Simulation summary

orthorhombic aluminium oxide [Cmc2₁], ε_biax = +3% in the (001) plane; DFT-PBEsol (remark: without LO-TO splitting); maximum zone-center phonon frequency (no LO-TO splitting): 987 cm⁻¹ [observed: unstrained Al2O3 (corundum, R-3c): highest zone-centre phonon 751 cm⁻¹ (ceramic, Raman backscattering)]
triclinic Al1 As1 In3 P2 Sb1 [P1], -1% [010] uniaxial strain; MACE-MPA-0+D3(BJ) (machine-learned potential) (remark: without LO-TO splitting); maximum zone-center phonon frequency (no LO-TO splitting): 418 cm⁻¹
cubic Au1 Hf1 Ni1 Zn1 [F4̄3m]; PET-OMat-S (machine-learned potential) (remark: without LO-TO splitting); maximum zone-center phonon frequency (no LO-TO splitting): 148 cm⁻¹
monoclinic Bi1 Li2 Sb1 Se4 [P2/m]; MACE-MPA-0 (machine-learned potential) (remark: without LO-TO splitting); maximum zone-center phonon frequency (no LO-TO splitting): 234 cm⁻¹
tetragonal Hf3 Si2 [P4/mbm], (110) in-plane biaxial strain of -3%, no out-of-plane cell relaxation; MACE-MPA-0 (machine-learned potential) (remark: without LO-TO splitting); maximum zone-center phonon frequency (no LO-TO splitting): 411 cm⁻¹
monoclinic Cu3 Ti2 [C2/m]; DFT (r2SCAN) (remark: without LO-TO splitting); maximum zone-center phonon frequency (no LO-TO splitting): 300 cm⁻¹
orthorhombic Nb1 Ta1 V1 [Imma]; hybrid DFT (HSE06) (remark: without LO-TO splitting); maximum zone-center phonon frequency (no LO-TO splitting): 316 cm⁻¹
ZrSn2S2Se4 [P3m1]; rVV10 (remark: without LO-TO splitting); maximum zone-center phonon frequency (no LO-TO splitting): 307 cm⁻¹